zinc-blende gallium(III) nitride (space group F-43m), at 4.5 GPa; PET-OMat-S (machine-learned potential); volume 11.5 Å³/atom; vs lab value: GaN (P63mc) at ambient pressure: volume = 11.52 Å³/atom (diffraction)
Cu2CdSnO4 (space group P-3m1), at 10 GPa; MACE-MPA-0 (machine-learned potential); volume 13.7 Å³/atom
LiZn2 (space group P6/mmm); GGA-PBEsol; density of states within about 0.2 eV of the Fermi level 0.256 states/eV per atom; mean Fermi velocity 10.37 10⁵ m/s
In2PAs (space group P-4m2); r2SCAN meta-GGA; theoretical smallest direct gap 0.317 eV
zirconium(IV) selenide (space group P42/nmc); PBE+D3(BJ); formation energy -1.10 eV/atom
Cd2ZnTe3 (space group Cmc21), +1% biaxial strain in the (010) plane; GGA-PBEsol; hole mass (harmonic mean over directions) 0.173 m_e; energy relative to the unstrained cell 1.205 meV/atom; mean in-plane stress, positive in tension 0.692 GPa
TlYS2 (space group R-3m), on the lattice of TlBiS2; GLLB-SC; theoretical smallest direct gap 3.760 eV
Pb2ZrGeO6 (space group Pmm2); SevenNet-0+D3(BJ) (machine-learned potential); volume 13.9 Å³/atom
orthorhombic Ti3Sn, -1% uniaxial strain along [010]; LAK; theoretical band gap 0.00 eV
double perovskite Sr2TiMoO6 (space group Fm-3m); SevenNet-l3i5 (machine-learned potential); volume 12.9 Å³/atom
Hf4Se3S3Te2, 2D sheet, on the lattice of Pt4Se3S3Te2; PBE+D3(BJ); theoretical band gap 0.00 eV
SnGeSi10 (space group Cm); GGA-PBE; theoretical smallest direct gap 0.474 eV
aluminium sulphide (space group R-3c), +3% biaxial strain in the (0001) plane; TASK; theoretical smallest direct gap 4.234 eV; vs lab value: unstrained Al2S3 (P61): band gap = 4.1 eV
Hf2Ti3N5 (space group C2/m); PET-OMat-S (machine-learned potential); volume 10.6 Å³/atom
4H-carborundum; GW (G0W0 from PBE); theoretical smallest direct gap 4.327 eV; vs lab value: SiC (3C, F-43m): smallest direct gap = 5.8 eV (X5v-X1c critical point transition, assigned with band calculation, reflectivity)
SnBiSbTe4, 2D sheet, +1.5% biaxial strain in its plane; GGA-PBE; hole mass (harmonic mean over directions) 0.567 m_e; energy relative to the unstrained cell 3.113 meV/atom; mean in-plane stress, positive in tension 1.349 N/m
Li2AsCl (space group P-6m2), at 6 GPa; r2SCAN meta-GGA (remark: doubtful); density of states within about 0.2 eV of the Fermi level 0.082 states/eV per atom
TaSiC2 (space group P3m1); GGA-PBEsol (remark: doubtful: it includes the strain energy of another functional's geometry); formation energy 0.08 eV/atom
HfTaSnS6 (space group P3m1), at 4 GPa; GGA-PBE; density of states within about 0.2 eV of the Fermi level 0.248 states/eV per atom
YScN2 (space group P4/mmm); WC (remark: doubtful); elastic constant C44 140.2 GPa; Poisson's ratio (Hill average) 0.196; longitudinal speed of sound in a polycrystal 8.366 km/s; transverse speed of sound in a polycrystal 5.143 km/s; elastic Debye temperature 720.0 K
PtCuAl (space group F-43m); GGA-PBEsol; formation energy -0.25 eV/atom
MnTe (space group P63/mmc), +2% biaxial strain in the (0001) plane; SevenNet-l3i5 (machine-learned potential) (remark: doubtful: it relaxed to a cell whose proportions differ from the given one's by over 8%); volume 23.3 Å³/atom; vs lab value: unstrained MnTe (Fm-3m): volume = 26.73 Å³/atom (diffraction)
LaInNi2O6 (space group R3); WC; density of states within about 0.2 eV of the Fermi level 0.377 states/eV per atom; spin polarisation near the Fermi level -15.91 %; largest spin moment on one atom 0.357 μB
NbTa3Co8 (space group P3m1); DFT-LDA; density of states within about 0.4 eV of the Fermi level 1.388 states/eV per atom